{"compound": "YBCO (Ba2YCu3O7)", "method": "PBE", "bulk modulus [GPa]": 110, "experimental value": "bulk modulus 125 GPa (adiabatic; optimal oxygen content, O7-δ)"}
{"compound": "cubic boron phosphide", "method": "LDA", "bulk modulus [GPa]": 176, "experimental value": "bulk modulus 173 GPa (zinc blende, elastic measurements)"}
{"compound": "mullite-type BiMn₂O₅", "method": "LAK, Reuss's bound, as under hydrostatic pressure", "bulk modulus [GPa]": 131, "experimental value": "bulk modulus 138 GPa (synchrotron powder XRD in diamond anvil cell)"}
{"compound": "spinel cadmium chromium selenide", "space_group": "Fd3̄m, no. 227", "method": "r2SCAN+D3", "remark": "D3 may have made this false", "bulk modulus [GPa]": 77, "experimental value": "bulk modulus 81 GPa (powder, 300 K, synchrotron XRD in helium)"}
{"compound": "cubic barium fluoride", "space_group": "Fm3̄m, no. 225", "method": "revPBE+D3", "bulk modulus [GPa]": 51, "experimental value": "bulk modulus 58.4 GPa (single crystal, 298 K, from single-crystal elastic constants)"}
{"compound": "Be₄B (tetraberyllium boride)", "space_group": "P4/nmm, no. 129", "method": "PBEsol", "bulk modulus [GPa]": 141, "experimental value": "bulk modulus 132 GPa (ceramic, contains BeO and BeB2 impurities, some porosity)"}
{"compound": "InP (indium phosphide)", "method": "revPBE+D3", "bulk modulus [GPa]": 66, "experimental value": "bulk modulus 71 GPa (cubic)"}
{"compound": "Ca(OH)₂ (slaked lime)", "space_group": "P3̄m1, no. 164", "method": "vdW-DF3-opt2, Reuss's bound, as under hydrostatic pressure", "bulk modulus [GPa]": 36, "experimental value": "bulk modulus 37.8 GPa (powder, static compression)"}
{"compound": "gamma-TiAl", "space_group": "P4/mmm", "method": "BEEF-vdW", "bulk modulus [GPa]": 117, "experimental value": "TiAl (γ, P4/mmm): bulk modulus 111 GPa"}
{"compound": "smithsonite (zinc carbonate)", "space_group": "R3̄c, no. 167", "method": "vdW-DF-cx, Reuss's bound, as under hydrostatic pressure", "bulk modulus [GPa]": 124, "experimental value": "bulk modulus 124 GPa (compression equation of state)"}
{"compound": "beta′-CuZn", "method": "r2SCAN0", "bulk modulus [GPa]": 126, "experimental value": "bulk modulus 116.2 GPa (298 K, adiabatic)"}
{"compound": "alunite (KAl₃(SO₄)₂(OH)₆)", "method": "PBE+D3", "bulk modulus [GPa]": 63}